DFT results

ZrWS2Te2 [P3m1], at 4 GPa by rVV10 (remark: without LO-TO splitting) -> highest zone-center phonon frequency 374 cm⁻¹
Fr2KYI6 [Fm-3m] by DFT (PBEsol) (remark: without LO-TO splitting) -> highest zone-center phonon frequency 170 cm⁻¹
LaMo2Ga2C [P4/mmm], on the lattice of LaMo2Si2C by r2SCAN meta-GGA (remark: without LO-TO splitting) -> highest zone-center phonon frequency 551 cm⁻¹
NaKH2 [R3m] by r2SCAN meta-GGA (remark: without LO-TO splitting) -> highest zone-center phonon frequency 909 cm⁻¹
MgAg2Al2 [C2/m] by DFT (PBEsol) (remark: without LO-TO splitting) -> highest zone-center phonon frequency 341 cm⁻¹
In5NP2As2 [R3m], at 4 GPa by r2SCAN meta-GGA (remark: without LO-TO splitting) -> highest zone-center phonon frequency 531 cm⁻¹
SrAl2Te4 [P4/nbm], -1% biaxial strain in the (110) plane by DFT (PBEsol) (remark: without LO-TO splitting) -> highest zone-center phonon frequency 363 cm⁻¹
SrLa2TiO6 [R-3] by r2SCAN meta-GGA (remark: without LO-TO splitting) -> highest zone-center phonon frequency 667 cm⁻¹
ZrPtCuSn [F-43m] by DFT (PBEsol) (remark: without LO-TO splitting) -> highest zone-center phonon frequency 163 cm⁻¹
BeZnTe2 [P3m1], -0.75% biaxial strain in the (0001) plane by DFT (PBEsol) (remark: without LO-TO splitting) -> highest zone-center phonon frequency 466 cm⁻¹
Cd2PbS2Te [I-4m2] by r2SCAN meta-GGA (remark: without LO-TO splitting) -> highest zone-center phonon frequency 249 cm⁻¹
chalcostibite CuSbS2 [Pnma], -2.4% biaxial strain in the (100) plane by DFT (PBEsol) (remark: without LO-TO splitting) -> highest zone-center phonon frequency 363 cm⁻¹ [measured: CuSbS2 (orthorhombic chalcostibite, Pnma): highest zone-centre phonon = 332 cm⁻¹ (film, Raman spectroscopy)]
CuAuZnGeTe4 [I-4] by r2SCAN meta-GGA (remark: without LO-TO splitting) -> highest zone-center phonon frequency 205 cm⁻¹
CuAlSe2 [Pm], at 0.5 GPa by rVV10 (remark: without LO-TO splitting) -> highest zone-center phonon frequency 354 cm⁻¹
Tl3InP2Sb2 [C2] by HSE06 hybrid DFT (remark: without LO-TO splitting) -> highest zone-center phonon frequency 302 cm⁻¹
Ba2In2O5 [P2_1/c] by HSE06 hybrid DFT (remark: without LO-TO splitting) -> highest zone-center phonon frequency 839 cm⁻¹
GaAlS2Se [Cm] by DFT (PBEsol) (remark: without LO-TO splitting) -> highest zone-center phonon frequency 486 cm⁻¹
HfSnS4 [P3m1], +4.5% uniaxial strain along [1-100] by PET-OMat-S+D3(BJ) (machine-learned potential) (remark: without LO-TO splitting) -> highest zone-center phonon frequency 344 cm⁻¹
Zr4Ru [I4/m] by DFT (PBEsol) (remark: without LO-TO splitting) -> highest zone-center phonon frequency 212 cm⁻¹
TaNbCo3Cu [R3m] by DFT (PBEsol) (remark: without LO-TO splitting) -> highest zone-center phonon frequency 393 cm⁻¹
BaCaZnSb2 [Cmc2_1] by r2SCAN meta-GGA (remark: without LO-TO splitting) -> highest zone-center phonon frequency 227 cm⁻¹
CrB-type ScGa by r2SCAN meta-GGA (remark: without LO-TO splitting) -> highest zone-center phonon frequency 241 cm⁻¹
IrPtAl2 [Cmme] by BEEF-vdW (remark: without LO-TO splitting) -> highest zone-center phonon frequency 402 cm⁻¹
Mg2Zn2S3Te [P3m1], at 4 GPa by HSE06 hybrid DFT (remark: without LO-TO splitting) -> highest zone-center phonon frequency 431 cm⁻¹
BeMg2ZnSeTe3 [Amm2] by PET-MAD-S 1.6 (machine-learned potential) (remark: without LO-TO splitting) -> highest zone-center phonon frequency 439 cm⁻¹
InGa3AlN5 [R3m], -0.8% biaxial strain in the (0001) plane by PET-OMat-S (machine-learned potential) (remark: without LO-TO splitting) -> highest zone-center phonon frequency 753 cm⁻¹
Pd3MgO6 [Cmmm] by DFT (PBEsol) (remark: without LO-TO splitting) -> highest zone-center phonon frequency 723 cm⁻¹
Ti5Al2 [C2/m], at 6 GPa by EAM (force field) (remark: without LO-TO splitting) -> highest zone-center phonon frequency 297 cm⁻¹
BaSr4N2Se2 [C2/m], on the lattice of BaSr4N2S2 by r2SCAN meta-GGA (remark: without LO-TO splitting) -> highest zone-center phonon frequency 390 cm⁻¹
Ba2H2BrI [P4mm] by r2SCAN+D3(BJ) (remark: without LO-TO splitting) -> highest zone-center phonon frequency 853 cm⁻¹
TiTaWPt [F-43m] by HSE06 hybrid DFT (remark: without LO-TO splitting) -> highest zone-center phonon frequency 239 cm⁻¹
Rh2PtSn [P4/mmm] by PET-OMat-S (machine-learned potential) (remark: without LO-TO splitting) -> highest zone-center phonon frequency 202 cm⁻¹